First-principles data

La8AuZn2 (space group C2/m) by DFT-r2SCAN => real part of the relative permittivity at 633 nm -13, imaginary part of the dielectric constant at a wavelength of 633 nm 24
Cl5 Rb1 Tl4 (space group Immm) by r²SCAN+rVV10 => energy spacing of the two uppermost valence bands 0.23 eV
Fr2 I6 In1 Y1 (space group Fm3̄m) by DFT-HSE06 => theoretical direct gap Eg^dir 2.96 eV, theoretical band-gap energy (incl. SOC) 2.88 eV, theoretical minimum direct band gap with spin-orbit coupling 2.88 eV
B4 Li6 O9 (space group P2₁/c) by DFT-r2SCAN => mean atomic volume 9 Å^3/atom; vs experimental value: volume = 9.33 Å³/atom (293 K, diffraction)
Ba2 Pd1 Rh1 Sn4 (space group Amm2) by DFT-r2SCAN => elastic stiffness constant C44 11.7 GPa, elastic stiffness constant C55 20.2 GPa, elastic stiffness constant C66 47.2 GPa
Bi1 Mn1 O6 W1 (space group Cc) by r²SCAN+U shifted to the HSE06 gap => theoretical E_onset − Eg 0.22 eV, direct absorption edge (α = 10 μm⁻¹) 3.01 eV, coefficient of direct absorption for 589 nm light 0.00 per μm, ideal solar conversion efficiency of a 0.5 micron thick PV cell without phonon-assisted absorption 5.2 %
Co2 Pt8 V1 (space group C2/m) by DFT-r2SCAN => ρλ product along the least favorable axis 15.1 ×10⁻¹⁶ Ω m², spin polarization of the current -11 %
Sb4AsTe7 (space group P-3m1) by r²SCAN+rVV10 => reflectivity for light of wavelength 450 nm 80 %, reflectivity for light of wavelength 550 nm 76 %, reflectivity for light of wavelength 633 nm 73 %, reflectivity for light of wavelength 650 nm 73 %
B2 Ca1 Co1 Ru2 (space group Cmmm) by DFT-r2SCAN => elastic shear modulus 93.2 GPa, modulus of elasticity 238 GPa, Poisson's ratio ν 0.28, mass density 7.10 g/cm3, bulk modulus −V(∂P/∂V) 177 GPa, elastic anisotropy (universal index) 0.43
BaFeAl4 (space group Pmma) by DFT-r2SCAN => E_f -0.2 eV atom⁻¹
Ga2 Mg1 Ni2 (space group P4/mbm) by DFT-r2SCAN => reflectivity for light of wavelength 450 nm 45 %, reflectivity for light of wavelength 550 nm 55 %, reflectivity for light of wavelength 633 nm 62 %, reflectivity for light of wavelength 650 nm 61 %
Cu3 Ni1 Zr8 (space group P4/mmm) by DFT-r2SCAN => absorptive part of the interband relative permittivity at 3 eV 13, absorptive part of the interband relative permittivity at 5 eV 9.6
Al3 C3 Cr2 Ta4 (space group C2/c) by DFT-r2SCAN => Ta 5d PDOS at EF (states/eV/Ta atom) 0.39, Cr 3d PDOS at EF (states/eV/Cr atom) 0.73, Al 3p PDOS at EF (states/eV/Al atom) 0.11, C 2p PDOS at EF (states/eV/C atom) 0.072
C10H12O4 (space group P21) by r²SCAN+rVV10 => avg. Bader vol. (C) 7.3 Å³, avg. Bader vol. (H) 6.5 Å³, avg. Bader vol. (O) 16.9 Å³
Hg1 Po1 Rb2 (space group Fm3̄m) by r²SCAN+rVV10 => E_f -0.8 eV atom⁻¹
Co2 O4 Pa1 (space group Imma) by r²SCAN+U => E_f -2.4 eV atom⁻¹
Cl8 Cs3 Hg2 K1 (space group P3̄m1) by r²SCAN+rVV10 => distance to the convex hull 57 meV atom⁻¹, cohesive energy per atom 2.77 eV atom⁻¹, mass density 3.82 g/cm3, formation energy with SOC -1.679 eV atom⁻¹
Cl2 Cs2 F2 Pd1 (space group Cmmm) by r²SCAN+rVV10 => E_f -2.1 eV atom⁻¹
Nb2RuB2 (space group P4/mnc) by DFT-r2SCAN => volume-normalized absorption cross section of a small nanosphere in water (400–700 nm) 10 μm²/μm³, volume-normalized absorption cross section of a small nanosphere in water (700–1350 nm) 4.3 μm²/μm³
In6 Zr5 (space group Immm) by DFT-r2SCAN => real part of the relative permittivity at 633 nm 0.17, imaginary part of the dielectric constant at a wavelength of 633 nm 21
As1 Co3 (space group Cmcm) by DFT-r2SCAN => avg. Bader vol. (Co) 10.6 Å³, avg. Bader vol. (As) 16.2 Å³
Al2 Cr3 Cu1 Se8 (space group R3m) by DFT-r2SCAN => B/G 2.01, longitudinal acoustic velocity 5.03 km/s, transverse sound velocity 2.75 km/s, average elastic wave velocity vm 3.07 km/s, Debye temperature (ΘD) 333 K, minimum phonon thermal conductivity 0.78 W/(m K)
SrCd2MnF8 (space group I-4) by r²SCAN+U => valence band effective density of states Nv at room temperature 9.8e+20 cm^-3, separation of the two highest valence bands in the VBM spin channel 0.01 eV, absolute VBM↑–VBM↓ separation 1.69 eV
ethanol (C₂H₆O) (space group Pc) by r²SCAN+rVV10 => avg. Bader vol. (C) 8.8 Å³, avg. Bader vol. (H) 5.8 Å³, avg. Bader vol. (O) 15.9 Å³
Au1 Bi2 F12 (space group P1̄) by r²SCAN+rVV10 => avg. Bader charge (Bi) 2.97 e, avg. Bader charge (Au) 1.35 e, avg. Bader charge (F) -0.61 e
C₉H₁₂O₃ (space group P1̄) by r²SCAN+rVV10 shifted to the HSE06 gap => refractive index in the long-wavelength limit 1.61, optical dielectric constant 2.58, refractive index at 589 nm 1.62, double refraction at long wavelengths 0.134, 589 nm birefringence 0.141, Abbe number 60
YRu2Ga2B (space group P4/mmm) by DFT-r2SCAN => first-neighbor distance r(Ru–B) 2.08 Å, Ga–Ga nearest-neighbor distance 2.47 Å, first-neighbor distance r(Y–B) 2.70 Å
Br2 Cs1 (space group I4/mmm) by r²SCAN+rVV10 => avg. Bader vol. (Cs) 38.8 Å³, avg. Bader vol. (Br) 40.2 Å³
Ti3NbO8 (space group C2/m) by r²SCAN+U => elastic stiffness constant C44 110 GPa, elastic stiffness constant C55 222 GPa, elastic stiffness constant C66 110 GPa, elastic stiffness constant C15 -3.2 GPa, elastic stiffness constant C25 -27.5 GPa, elastic stiffness constant C35 -1.1 GPa
Gd2 O7 Si2 (space group P2₁/c) by DFT-r2SCAN => elastic stiffness constant C44 59.5 GPa, elastic stiffness constant C55 84.0 GPa, elastic stiffness constant C66 78.5 GPa, elastic stiffness constant C15 -9.1 GPa, elastic stiffness constant C25 -18.9 GPa, elastic stiffness constant C35 34.9 GPa
Ge4 In2 Ir4 La1 (space group I4̄2m) by DFT-r2SCAN => ρλ product along the least favorable axis 75.1 ×10⁻¹⁶ Ω m²
At1 Rh1 Te1 (space group C2/m) by DFT-r2SCAN => Eg (r2SCAN, no SOC) 0.24 eV